formula & symmetry & theory & remark & highest phonon wavenumber at q = 0 (without LO–TO splitting) [1/cm] & observed \\
\hline
bismuth trioxide (Bi₂O₃) & #12 & DFT-r2SCAN & without LO-TO splitting & 488 & - \\
As3 Na1 Zn4 & #166 & DFT-r2SCAN & without LO-TO splitting & 240 & - \\
elpasolite Rb₂NaBiF₆ & - & DFT-HSE06 & without LO-TO splitting & 473 & - \\
zinc-blende magnesium sulphide & - & DFT-r2SCAN & without LO-TO splitting & 336 & MgS (Fm-3m): highest zone-centre phonon = 240 cm⁻¹ (infrared spectroscopy) \\
La4 O15 Sr1 Ti4 & #165 & DFT-r2SCAN & without LO-TO splitting & 784 & - \\
orthorhombic perovskite sodium trifluorozincate & - & DFT-r2SCAN & without LO-TO splitting & 509 & - \\
B1 O3 Sb1 & #14 & DFT-PBEsol & without LO-TO splitting & 1364 & - \\
I2 Pb3 Te2 & #166 & r2SCAN+rVV10 & without LO-TO splitting & 124 & - \\
Br6 Li2 Zr1 & #162 & r2SCAN+rVV10 & without LO-TO splitting & 294 & - \\
ordered TaPdGa₀.₅Al₀.₅ & #115 & DFT-HSE06 & without LO-TO splitting & 311 & - \\
Ca1 Ga2 P2 & #194 & r2SCAN+rVV10 & without LO-TO splitting & 336 & - \\
Au1 Li1 S1 & #63 & r2SCAN+rVV10 & without LO-TO splitting & 413 & - \\
ordered BaHf₀.₅Ti₀.₅O₃ & #99 & DFT-r2SCAN & without LO-TO splitting & 761 & - \\
Li2 Pb2 Te3 & #166 & r2SCAN+rVV10 & without LO-TO splitting & 292 & - \\
LuAlO3 & Pnma & r2SCAN+rVV10 & without LO-TO splitting & 735 & - \\
Ba5 O6 & #8 & DFT-r2SCAN & without LO-TO splitting & 934 & - \\
ordered PbTe₀.₅Se₀.₅ & #166 & HSE06+D3 & without LO-TO splitting & 133 & - \\
Nb1 O15 P5 & #5 & DFT-r2SCAN & without LO-TO splitting & 1361 & - \\
ordered Hf₀.₅Zr₀.₅O₂ & #14 & DFT-r2SCAN & without LO-TO splitting & 785 & - \\
cadmium zirconate (CdZrO₃) & #62 & r2SCAN+rVV10 & without LO-TO splitting & 759 & - \\
Bi2ScGaO6 & R3 & DFT-HSE06 & without LO-TO splitting & 697 & - \\
KCuS & Pnma & r2SCAN+rVV10 & without LO-TO splitting & 425 & - \\
Nd6 O25 Ti8 & #15 & DFT-r2SCAN & without LO-TO splitting & 1036 & - \\
As2 Cs2 Ti1 & #72 & r2SCAN+rVV10 & without LO-TO splitting & 367 & - \\
Hf1 Mo6 Na8 O24 & #14 & DFT-r2SCAN & without LO-TO splitting & 962 & - \\
CsVTeO6 & C2 & DFT-r2SCAN & without LO-TO splitting & 962 & - \\
BaMgB2O5 & C2 & r2SCAN+rVV10 & without LO-TO splitting & 1378 & - \\
Ca2SnGeTe4 & Cm & DFT-r2SCAN & without LO-TO splitting & 205 & - \\
Ga2 N4 Sr3 & #52 & DFT-r2SCAN & without LO-TO splitting & 641 & - \\
Al3 Cl1 Na4 O12 Si3 & #173 & DFT-r2SCAN & without LO-TO splitting & 1134 & - \\
β-lead orthophosphate & #166 & r2SCAN+rVV10 & without LO-TO splitting & 1014 & - \\
r-BN & R3m & r2SCAN+D4 & without LO-TO splitting & 1375 & highest zone-centre phonon = 1366 cm⁻¹ (rhombohedral, ABC stacking, powder, Raman spectroscopy) \\